## AuInO2 (R-3m), -1% uniaxial strain along [11-20]
DFT-r2SCAN results
cell volume per atom: 14.7 Å³ per atom

## CuPt-ordered GaInSb2, +0.75% (0001) biaxial strain
DFT-r2SCAN results
cell volume per atom: 32.4 Å³ per atom

## hexagonal Pt2SrBaO6 (P-6m2, no. 187), P = 5 GPa
MACE-MPA-0+D3(BJ) (machine-learned potential) results
cell volume per atom: 14.2 Å³ per atom

## hexagonal MoSnS4 (P-6m2, no. 187)
DFT (LDA) results
cell volume per atom: 18.9 Å³ per atom

## cubic indium monobismuthide (Fm-3m, no. 225)
SevenNet-0 (machine-learned potential) results
cell volume per atom: 31.6 Å³ per atom
lab value: InBi (P4/nmm): volume 29.88 Å³/atom (diffraction)

## monoclinic Ge3Si3N8 (Cc, no. 9), +1.5% (001) biaxial strain
DFT-PBE results
cell volume per atom: 12.0 Å³ per atom

## cubic NiTi2 (Fd-3m, no. 227), under uniaxial strain of +2.4% in the [001] direction
PET-MAD-S 1.6 (machine-learned potential) results
cell volume per atom: 14.9 Å³ per atom
lab value: unstrained NiTi2 (Fd-3m): volume 15.11 Å³/atom (diffraction)

## orthorhombic In3AlAs3Bi (Amm2, no. 38)
PW91 results
cell volume per atom: 30.7 Å³ per atom

## tetragonal indium(III) antimonide (P4/mmm, no. 123)
DFT-PBEsol results
cell volume per atom: 27.0 Å³ per atom
lab value: InSb (F-43m): volume 33.85 Å³/atom (diffraction)

## rhombohedral Au3In2Sb5 (R3m, no. 160)
RPBE results
cell volume per atom: 33.6 Å³ per atom

## rhombohedral HfLi8O6 (R-3, no. 148), +3.6% (0001) biaxial strain
PET-OMAD-S (machine-learned potential) results
cell volume per atom: 9.2 Å³ per atom

## monoclinic Rb2GeSe3 (C2/m, no. 12), -1.5% (001) biaxial strain
DFT-PBEsol results
cell volume per atom: 33.2 Å³ per atom
lab value: unstrained Rb2GeSe3 (C2/m): volume 33.99 Å³/atom (diffraction)

## orthorhombic CaNaAsO4 (Pnma, no. 62)
PET-OMat-S (machine-learned potential) results
cell volume per atom: 14.9 Å³ per atom
lab value: volume 14.32 Å³/atom (173 K, diffraction)

## trigonal GaInSSe (P3m1, no. 156)
PBE+D4 results
cell volume per atom: 25.1 Å³ per atom

## Hg3Zn2CdS3Se3 (P31m)
PET-OMAD-S (machine-learned potential) results
cell volume per atom: 24.7 Å³ per atom

## cubic CaTlF3 (Pm-3m, no. 221)
DFT-PBEsol results
cell volume per atom: 17.4 Å³ per atom

## orthorhombic V3GeN (Cmcm, no. 63)
DFT-r2SCAN results
cell volume per atom: 11.7 Å³ per atom

## InGaO2 (R3m)
PBE+D3(BJ) results
cell volume per atom: 15.6 Å³ per atom

## tetragonal Bi3Mg2Ba3 (P-4m2, no. 115), P = 1.5 GPa
PET-OMat-S (machine-learned potential) results
cell volume per atom: 37.6 Å³ per atom

## tetragonal InSc4N5 (I4/mmm, no. 139)
PET-OMAD-S (machine-learned potential) results
cell volume per atom: 11.4 Å³ per atom

## monoclinic Si11C (Pm, no. 6), -0.5% (001) biaxial strain
DFT-r2SCAN results
cell volume per atom: 18.1 Å³ per atom

## K2LiAs (P63/mmc)
DFT-PBEsol results
cell volume per atom: 28.8 Å³ per atom

## orthorhombic Zn3PAs (Cmme, no. 67), P = 16 GPa
PET-OMAD-S (machine-learned potential) results
cell volume per atom: 16.2 Å³ per atom

## hexagonal WSSe (P-6m2, no. 187), P = 1.5 GPa
PBE+D3(BJ) results
cell volume per atom: 18.1 Å³ per atom